First-principles data

PBEsol gives KCuC₂ (P4/mmm, no. 123) a hole mass (harmonic mean over directions) of 1.030 m_e, a shear modulus (Hill average) of 17.69 GPa, a Young's modulus (Hill average) of 45.59 GPa, an elastic constant C11 of 30.49 GPa and an elastic constant C12 of 14.82 GPa. HISS predicts that C23H6F10O2S2 (P-1) (remark: doubtful) has a hole mass (harmonic mean over directions) of 2.477 m_e. LDA predicts that TiSHI (R3m, no. 160) has a hole mass (harmonic mean over directions) of 1.496 m_e. PBEsol predicts that Cd2As3I (C2/c) (+2% biaxial strain in the (010) plane) has a hole mass (harmonic mean over directions) of 0.519 m_e, an energy relative to the unstrained cell of 3.729 meV/atom and a mean in-plane stress, positive in tension of 1.222 GPa. r²SCAN+D3(BJ)-ATM gives C16H10ZnN4S4 (C2) (+2% biaxial strain in the (010) plane) a hole mass (harmonic mean over directions) of 4.371 m_e, an energy relative to the unstrained cell of 0.363 meV/atom and a mean in-plane stress, positive in tension of 0.233 GPa. r²SCAN gives ZrTiS₆ (P1̄, no. 2) a hole mass (harmonic mean over directions) of 0.752 m_e. PBEsol gives titanium orthosilicate (Cmmm, no. 65) a hole mass (harmonic mean over directions) of 1.760 m_e, a shear modulus (Hill average) of 149.8 GPa, a Young's modulus (Hill average) of 376.1 GPa, a Poisson's ratio (Hill average) of 0.255 and a longitudinal speed of sound in a polycrystal of 10.35 km/s. r²SCAN predicts that CsAg₂AuS₂ (C2/c, no. 15) has a hole mass (harmonic mean over directions) of 0.576 m_e. HSE06 predicts that AuGaSe2 (R-3m) (remark: doubtful) has a hole mass (harmonic mean over directions) of 0.445 m_e. r²SCAN+D3(BJ) gives Sb₂Si₃S₉ (P6₃/m, no. 176) (biaxially strained by -2% in the (0001) plane) a hole mass (harmonic mean over directions) of 3.236 m_e, an energy relative to the unstrained cell of 3.905 meV/atom and a mean in-plane stress, positive in tension of -1.211 GPa. HSE06 predicts that K2CuC2O6 (Fdd2) (at 3 GPa) (remark: doubtful: the result may have an error that comes from the set-up or the analysis) has a hole mass (harmonic mean over directions) of 4.002 m_e. LDA gives SnPbCd2Br4I4 (P-1) (+1.5% biaxial strain in the (100) plane) a hole mass (harmonic mean over directions) of 1.294 m_e. TASK gives Mg₂Hg₃ZnS₆ (P3m1, no. 156) a hole mass (harmonic mean over directions) of 0.493 m_e. AK13 predicts that AsSeI (P1̄, no. 2) (in the AsSI lattice) has a hole mass (harmonic mean over directions) of 0.766 m_e. r²SCAN+D3(BJ) predicts that InAsS (C2/m) has a hole mass (harmonic mean over directions) of 0.992 m_e, a shear modulus (Hill average) of 12.01 GPa, a Young's modulus (Hill average) of 30.33 GPa and a Poisson's ratio (Hill average) of 0.263. GLLB-SC predicts that an atomically thin sheet of WMoS₃Te (biaxially strained in plane by +3.2%) has a hole mass (harmonic mean over directions) of 1.541 m_e. GLLB-SC gives SrMoS₄ (I4₁/amd, no. 141) (biaxially strained by +3% in the (001) plane) a hole mass (harmonic mean over directions) of 2.309 m_e. BLYP+D3(BJ) gives CdZnTe₂ (Pna2₁, no. 33) (-3.6% [001] uniaxial strain) a hole mass (harmonic mean over directions) of 0.178 m_e. BLYP predicts that Sr₂Ba₂Mg₂P₂BiSb (Cm, no. 8) has a hole mass (harmonic mean over directions) of 0.327 m_e. EV93 gives Al₆Se₅S (P3m1, no. 156) a hole mass (harmonic mean over directions) of 0.692 m_e. rSCAN gives KMgBiCl₆ (P312, no. 149) (at 3 GPa) a hole mass (harmonic mean over directions) of 2.482 m_e. r²SCAN gives C₆H₂Cl₂O₄ (P2₁/c, no. 14) (biaxially strained by +2% in the (001) plane) a hole mass (harmonic mean over directions) of 3.301 m_e. r²SCAN predicts that CuAlO2 (C2) (remark: doubtful) has a hole mass (harmonic mean over directions) of 4.754 m_e. Experiment gives CuAlO2 (delafossite 3R, R-3m) a hole mass of 0.6 m_e (single crystal, in the basal plane, 300 K, ARPES). r²SCAN gives Sr₃In₂O₅Se (P4/mmm, no. 123) (remark: doubtful) a hole mass (harmonic mean over directions) of 1.113 m_e. vdW-DF2 gives bismuth oxyselenide (I4/mmm, no. 139) (remark: doubtful: the gap is so narrow that the bands may be inverted) a hole mass (harmonic mean over directions) of 0.545 m_e. When Bi2O2Se (I4/mmm) is measured, the hole mass is 2.41 m_e (single crystal, longitudinal, ARPES). SCAN predicts that SnGe₄SiN₈ (I4̄, no. 82) (remark: doubtful) has a hole mass (harmonic mean over directions) of 1.506 m_e. PBEsol predicts that CsSbTe₂ (R3m, no. 160) (shear strain of +2.4% between the [0001] and [112̄0] directions) (remark: doubtful) has a hole mass (harmonic mean over directions) of 1.335 m_e. PBEsol gives HfWO₅ (Pm, no. 6) (biaxially strained by +2% in the (001) plane) a hole mass (harmonic mean over directions) of 2.329 m_e, an energy relative to the unstrained cell of 12.41 meV/atom and a mean in-plane stress, positive in tension of 7.935 GPa. SCAN gives LaHfPO₆ (P312, no. 149) a hole mass (harmonic mean over directions) of 1.185 m_e. revTPSS gives GaSc3N4 (Imm2) a hole mass (harmonic mean over directions) of 0.357 m_e. BEEF-vdW gives CCl₃F₃Si (C2/m, no. 12) a hole mass (harmonic mean over directions) of 3.110 m_e. LDA gives tetragonal CaTiO3 (I4/mcm) (+2.4% uniaxial strain along [100]) (remark: doubtful) a hole mass (harmonic mean over directions) of 1.889 m_e.